Computed values

Within HSEsol, cubic Mg3CdS4 (#215) is found to have a mean atomic volume of 23 Å^3/atom.

monoclinic V2CdCl6 (#12) was studied in r2SCAN+D3(BJ) (remark: not the ground state), where its mean atomic volume equals 23 Å^3/atom.

Experiment gives unstrained SrO2 (I4/mmm) a volume of 13.76 Å³/atom (diffraction). Within TM, orthorhombic strontium dioxide (#63) (uniaxially strained by +0.75% along [001]) (remark: doubtful: it relaxed to a cell whose proportions differ from the given one's by over 8%) is found to have a mean atomic volume of 17 Å^3/atom.

Within GAM, Ti3VRh2Pt2 (Fmmm) (remark: not the ground state; doubtful) is found to have a mean atomic volume of 15 Å^3/atom.

Within r2SCAN+D3(BJ), AlBiSe (P21/m) is found to have a mean atomic volume of 30 Å^3/atom.

orthorhombic Li3Sc3Ag3AlGa2 (#44) was studied in r²SCAN, where its mean atomic volume equals 17 Å^3/atom.

layered perovskite dirubidium manganese tetrafluoride was studied in AM05 (remark: not the ground state), where its mean atomic volume equals 18 Å^3/atom.

In experiments on unstrained CoSi2 (Fm-3m), the volume is 12.87 Å³/atom (diffraction). fluorite-type CoSi2 (Fm-3m) (-1% biaxial strain in the (111) plane) was studied in LDA, where its mean atomic volume equals 12 Å^3/atom.